* Pb2Sn2S2TeSe (space group #25), +2% (001) biaxial strain: DFT (PBE) a 4.368 Å, b 6.277 Å, c 17.95 Å, density 6.226 g cm⁻³, avg. NN distance r_NN 2.921 Å, min. Se–1NN distance 3.029 Å
* Ge2BiSbS5 (space group #160): DFT-LDA (remark: without LO-TO splitting) highest-frequency Γ mode without LO–TO splitting 293 1/cm
* InAl5 (space group C2/m): SevenNet-l3i5 (machine-learned potential) E_f 0.09 eV/atom
* CdZnS2 (space group #156), -1.5% (0001) biaxial strain: DFT (PBE) (remark: doubtful) static ε_r 9.7
* TaNbSe5 (space group #38): DFT (PBEsol) calculated energy gap 0.00 eV
* Cu2TaNbO6 (space group R3), on the lattice of Na2TaNbO6: DFT (PBE) (remark: doubtful) average electron effective mass 2.32 m_e
* tetramanganese nitride (space group #221): PW91 (remark: doubtful) calculated energy gap 0.00 eV
* MnPTe3 (space group #12), -1% (001) biaxial strain: rev-vdW-DF2 a 7.244 Å, b 11.05 Å, c 6.912 Å, density 6.013 g cm⁻³, avg. NN distance r_NN 2.487 Å, min. P–1NN distance 2.195 Å
* WMoO6 (space group P4mm): LDA+U (remark: doubtful) harmonic mean of the directional hole effective masses 1.602 m_e
* Cu2PbZrSe4 (space group #6): DFT (r2SCAN) calculated minimum direct energy gap 0.456 eV
* SnGe6C (space group #156), +3% uniaxial strain parallel to [0001]: DFT (r2SCAN) density of states within about 0.2 eV of the Fermi energy 0.049 states/eV per atom, strain energy 9.972 meV per atom, uniaxial tensile stress (negative in compression) 5.058 GPa
* ScInN2 (space group #166), -1.5% uniaxial strain parallel to [0001]: DFT (r2SCAN) average electron effective mass 0.75 m_e
* gold monobromide (space group #225): MACE-MPA-0 (machine-learned potential) atomic volume 24.8 Å3/atom; vs experimental value: AuBr (I41/amd): volume = 27.85 Å³/atom (diffraction)
* VPt3Te8 (space group #10): PBE+D3(BJ) E_f -0.33 eV/atom
* CoAg (space group #187), -3% uniaxial strain parallel to [11-20]: DFT (PBEsol) net magnetization 0.88 μB per atom
* ZrTi3Si4 (space group #6), -1.2% uniaxial strain parallel to [100]: PET-OMAD-S (machine-learned potential) strain energy 1.863 meV per atom, uniaxial tensile stress (negative in compression) -3.288 GPa
* Nb3TaO8 (space group #21): LAK (remark: doubtful: the average over energy may be far from the value at the Fermi level itself, and can even change the other way) density of states within about 0.4 eV of the Fermi energy 0.170 states/eV per atom
* AlGa2As3 (space group #156): DFT (PBEsol) atomic volume 22.8 Å3/atom
* AlBNP (space group #8), +0.5% uniaxial strain parallel to [001]: DFT (r2SCAN) density of states within about 0.2 eV of the Fermi energy 0.048 states/eV per atom, strain energy 0.225 meV per atom, uniaxial tensile stress (negative in compression) 1.185 GPa
* LuCoFeO4 (space group #160): DFT (r2SCAN) net magnetization 1.14 μB per atom
* zirconium monotelluride (space group #187), +1.5% (0001) biaxial strain: DFT (PBE) (remark: without LO-TO splitting) highest-frequency Γ mode without LO–TO splitting 198 1/cm
* Mg2Zn2S3Se (space group #156), +1.6% (10-10) biaxial strain: HSE06@PBE calculated minimum direct energy gap 2.815 eV
* HfFe2 (space group #227): DFT (PBE) density of states within about 0.2 eV of the Fermi energy 0.793 states/eV per atom, spin polarisation in the vicinity of the Fermi level -2.27 %, largest on-site spin moment 1.729 μ_B
* InGaAlAs3 (space group #156): AM05 (remark: without LO-TO splitting) highest-frequency Γ mode without LO–TO splitting 363 1/cm
* CaPbTe2 (space group #123), +1.6% (001) biaxial strain: TPSS calculated minimum direct energy gap 1.144 eV
* Hg2Zn2S3Se (space group #156): Stillinger-Weber (force field) lowest Γ-point phonon frequency excluding acoustic modes (imaginary reported as negative) 43.73 1/cm
* LaSbAs2I2 (space group #25), at 4 gigapascals: PBE+D3(BJ) density 6.399 g cm⁻³, avg. NN distance r_NN 2.874 Å, average As-site bond length (first coordination sphere) 2.889 Å
* Na2SO (space group #157): PBE0@PBE calculated energy gap 3.11 eV
* Ca4VCr2O10 (space group #8): PBE+U a 5.394 Å, b 27.35 Å, c 3.827 Å, lattice parameter β (conventional cell) 134.7 degrees
* 3C-SiC (space group F-43m): RPBE calculated minimum direct energy gap 4.514 eV; vs experimental value: smallest direct gap = 6.0 eV (3C, 298 K)
* CdZnO2 (space group #156): DFT (PBEsol) Debye characteristic temperature from elastic data 277.8 K
* tungsten(VI) oxide (space group #63), +1.5% shear deformation between [001] and [100]: MACE-MPA-0 (machine-learned potential) (remark: without LO-TO splitting) highest-frequency Γ mode without LO–TO splitting 867 1/cm